Simulation summary

clinopyroxene CaMgSi2O6 / PBE / crystallographic density D_x 3.15 g/cm^3 / decomposition energy ΔE_d (compound minus competing phases) -6 meV per atom / cohesive energy 6.04 eV/atom [experimental value: density 3.29 g/cm³ (diopside, specific gravity)]
Ca4Cu3ThO12 in No. 204 / r2SCAN / V/N 13.0 Å3/atom
Ba2BiRhN2 in Cmmm, no spin / r²SCAN+rVV10 / crystallographic density D_x 6.57 g/cm^3 / cohesive energy 4.34 eV/atom / Fermi-level density of states 0.212 per eV per atom
LiTl3MnCl6 in R-3m / r²SCAN+U+rVV10 / net spin moment 0.00 μB per atom
Ag2PdBr4 in P21/c / r²SCAN+rVV10 / calculated VBM–CBM gap 0.88 eV
RbBi in No. 14 / HSE06 / calculated VBM–CBM gap 0.83 eV
Na2Ag5F8 in No. 12 / r2SCAN / calculated min. direct gap 0.61 eV
LiCr(CN2)2 in No. 58 / PBE / net spin moment 0.00 μB per atom
NaCuCdSe2 in P3m1 / r2SCAN / net spin moment 0.00 μB per atom
Heusler DyAg2In / PBE / bulk modulus B 78 GPa
MoI3 in P63/mcm / r²SCAN+U / highest magnetic moment on any atom 2.50 Bohr magnetons / magnetisation μ_0M 0.00 T / energetic preference for ferromagnetism over the lowest-lying alternative ordering -75.2 meV per magnetic atom
Pt(O2)F6 in No. 2 / r2SCAN / formation energy from the elements -1.01 eV/atom
cubic RbMnCl3, bands: r2scan / r2SCAN / bandwidth W of the frontier d manifold 3.23 eV / largest transfer integral within the frontier d-band manifold 0.307 eV / spread of the on-site energies of the frontier d orbitals 1.64 eV
RbLuO2 in No. 166 / r²SCAN+rVV10 / net spin moment 0.00 μB per atom
Cs3Ag3Sb2 in No. 166, temperature: 600, doping: 20 / a relaxation time of 10 fs in r²SCAN with spin-orbit coupling / n-type PF_max (600 K, τ = 10 fs) 28.1 μW/(cm K²) / p-type power factor maximised over carrier concentration at 600 K for a 10 fs scattering time 23.8 μW/(cm K²)
LaNi2Si in No. 166 / PBE / formation energy from the elements -0.66 eV/atom
FeWN2 in P63/mmc / r2SCAN / formation energy from the elements -0.33 eV/atom
Sn2OF2 in No. 12 / r²SCAN+rVV10 / V/N 18.0 Å3/atom [experimental value: volume 18.87 Å³/atom (diffraction)]
Tl3Ca2La3S8 in No. 166 / r2SCAN / V/N 27.9 Å3/atom
CrVO3F in No. 4 / r²SCAN+U / energetic preference for ferromagnetism over the lowest-lying alternative ordering 11 meV per magnetic atom
SrAl2Ge2 in No. 164 / the RPA on formation and cohesion (on PBEsol's orbitals) / energy of formation from the elements within the RPA -0.48 eV/atom / RPA cohesive energy 3.52 eV/atom
Ta2O3Cl3 in No. 123 / r2SCAN / crystallographic density D_x 3.56 g/cm^3 / decomposition energy ΔE_d (compound minus competing phases) 14 meV per atom / cohesive energy 5.91 eV/atom
CdClF in No. 74 / HSE06 / calculated VBM–CBM gap 4.29 eV
BiSeI in P3m1 / r2SCAN / calculated VBM–CBM gap 1.82 eV [experimental value: BiSeI (Pnma): band gap 1.29 eV (powder, diffuse reflectance)]